First-principles data

PBEsol predicts that HfCr (#187) has a volume of 17 Å³ per atom.
HSE06 predicts that Ca2ScNbO6 (#123) has a theoretical electronic band gap of 2.5 eV.
PBE gives ScGaN2 (#123) a crystallographic density Dx of 5.470 g cm⁻³, an average nearest-neighbor distance ⟨dNN⟩ of 2.207 Å, a lattice parameter a of 3.121 Å, a unit-cell parameter c of 4.448 Å and a Ga-site bond length averaged over the 6 nearest neighbours of 2.212 Å.
PET-MAD-S 1.6 (machine-learned potential) predicts that TaSi7C8 (R3m) has a volume of 11 Å³ per atom.
optB86b-vdW predicts that ScInO3 (#155) (+3% biaxial (0001) strain at constant perpendicular cell length) (remark: doubtful) has a harmonic average of the effective mass of holes over crystal directions of 1.562 mₑ.
PBEsol gives LaAlO3 (#74) (+1% uniaxial deformation along [001]) (remark: doubtful) a harmonic average of the effective mass of holes over crystal directions of 1.553 mₑ.
WC gives cubic BaTiO3 (#221) (shear strain of +3.6% between the [001] and [110] directions) a CBM effective mass of 0.55 mₑ. As measured, BaTiO3 (P4mm) has an electron mass of 6.5 m_e (n-type).
HSE06 predicts that ZrSiO4 (#3) has a theoretical electronic band gap of 6.4 eV. As measured, ZrSiO4 (I41/amd) has a band gap of 7.1 eV (estimate from synchrotron-excited luminescence spectra).
PBE gives Ni (Fm-3m) an elastic stiffness constant C11 of 278.9 GPa, an elastic stiffness constant C12 of 158.7 GPa, an elastic stiffness constant C44 of 132.3 GPa, a νH of 0.291, a polycrystalline longitudinal sound velocity of 6.041 km/s and a speed of sound (shear waves, polycrystal) of 3.279 km/s. When it is measured, the C11 is 250.8 GPa (single crystal, 298 K), the C12 is 147.3 GPa (fcc), the C44 is 125 GPa (fcc), the Poisson's ratio is 0.3 (annealed), the longitudinal speed of sound is 5814 m/s (293 K, unmagnetised, hard) and the transverse speed of sound is 3078 m/s (293 K, unmagnetised, hard).
PBE gives B20 RuGe (remark: doubtful: the gap is so narrow that the bands may be crossed or inverted) a theoretical direct band gap of 0.252 eV. When it is measured, the band gap is 0.15 eV (B20 cubic, ceramic, electrical resistivity).
PET-MAD-S 1.6 (machine-learned potential) gives MgZnSe2 (#166) (pressure: 1.5 GPa) a volume of 19 Å³ per atom.
PBEsol predicts that Co2PtGe (Fm-3m) has a crystallographic density Dx of 12.76 g cm⁻³, an average nearest-neighbor distance ⟨dNN⟩ of 2.535 Å, a lattice parameter a of 5.854 Å and a Pt-site bond length averaged over the 8 nearest neighbours of 2.535 Å.
PBE+D3(BJ) predicts that In2SbAs (#99) (remark: doubtful) has a density of states within about 0.2 eV of the Fermi energy of 0.211 states/eV per atom.
PET-MAD-S 1.6 (machine-learned potential) predicts that La2Ir2Ga3Sb3 (Cm) has a bulk modulus B of 85 GPa.
BLYP gives a 2D form of ZrSSe (remark: doubtful) an IP of 5.6 eV.
PET-OMat-S (machine-learned potential) predicts that Au5CuSn6 (P-3m1) has a bulk modulus B of 70 GPa.
PBE predicts that TeMoO6 (P4/mmm) (at 20 GPa) has a (V − V0)/V0 of -8.123 %.
SevenNet-l3i5 (machine-learned potential) predicts that bcc Ta (+2.4% uniaxial deformation along [110]) has a volume of 18 Å³ per atom. Measurements on unstrained Ta (Im-3m) find a volume of 18.01 Å³/atom (diffraction).
PBE gives PbHg4S5 (#44) (+1% equibiaxial strain in (100)) a harmonic average of the effective mass of holes over crystal directions of 1.600 mₑ, a ΔE vs. the undeformed cell of 1.167 meV/atom and an average in-plane stress (tensile positive) of 0.656 GPa.
PBE predicts that CdZnW2O8 (#3) (remark: doubtful: it includes the strain energy of another functional's geometry) has an enthalpy of formation of -1.9 eV/atom.
LDA gives Fe3Co3Si2 (#160) (-4.5% biaxial (0001) strain at constant perpendicular cell length) a total magnetic moment per atom of 1.3 μ_B/atom. Experimentally, unstrained Fe1.5Co1.5Si (alloy, Fm-3m) has a saturation moment per atom of 1.405 μB (1.8 K, SQUID magnetometry).
EAM (force field) predicts that 4H-Ag (#194) (initial space group P63/mmc) has a Debye temperature from elastic constants of 242.6 K. Experiment gives Ag (Fm-3m) a Debye temperature of 226 K (from elastic constants, T to 0 K).
MACE-MPA-0 (machine-learned potential) gives Hf2ZrS6 (#71) (remark: without LO-TO splitting) a highest phonon wavenumber at q = 0 (without LO–TO splitting) of 267 cm^-1.
r2SCAN gives Pd6GeBi (#166) (+1.5% equibiaxial strain in (0001)) a lattice parameter a of 4.576 Å, a unit-cell parameter c of 21.78 Å, a crystallographic density Dx of 11.61 g cm⁻³, an average nearest-neighbor distance ⟨dNN⟩ of 2.617 Å, a minimum distance from Bi to its nearest neighbors of 2.887 Å and a largest Bi–ligand distance in the first coordination shell of 3.139 Å.